Formula  Space group  Case  expt.  Method  Remark  Theoretical bandgap energy [eV]
rhombohedral In₂TeSe  R3m  -  -  HSE06  -  0.66
Zn2SnSiO6  R3  -  -  PBEsol  -  2.30
trigonal SnTiS₂Se₂  P3m1  +0.5% biaxial strain in the (0001) plane  -  B3LYP  doubtful: the step to a band edge, which was taken from another method's bands, may not hold here  1.33
cubic Li₂MgIn  Fm-3m  -  -  LDA  -  0.00
tetragonal tin(IV) sulfide  I-42d  -  SnS2 (berndtite, P-3m1): band gap 2.1 eV  HSE06  -  2.66
trigonal In₂NAs  P3m1  -0.5% biaxial strain in the (10-10) plane  -  PBEsol  -  0.00
Li4HgGeO4  C2/m  -  -  PBE  -  0.00
hexagonal HfNbAlC  P6₃mc  -  -  r2SCAN  -  0.00
monoclinic SiGe  Cm  +4.5% shear strain between [010] and [001]  Si0.5Ge0.5 (alloy, amorphous): optical gap 1.43 eV (film, hydrogenated a-Si,Ge:H, about 50 at.% Ge, magnetron sputtered, Tauc plot)  HSE06@PBE  -  0.75
Rh2O3(II)-type gallia  -  -  Ga2O3 (C2/m): band gap 4.9 eV (direct)  HSE06@PBE  -  4.14
CsAuBr3  I4/mmm  on the lattice of CsAuCl3  unstrained CsAuBr3 (I4/mmm): band gap 1.6 eV (optical measurement)  PBE  -  0.23
8H-silicon carbide  -  -  band gap 2.86 eV (8H, indirect, exciton gap)  PBE  -  1.76
tetragonal CdHg₃Br₈  P-42m  -  -  r2SCAN+D3(BJ)  -  1.87
tungsten dioxide  -  nanosheet  -  PBE0@PBE  -  2.85
monoclinic NiIn₄AuSn₄  C2  -  -  PBEsol  -  0.00
orthorhombic B₃P₂Sb  Imm2  -  -  r2SCAN0  -  2.00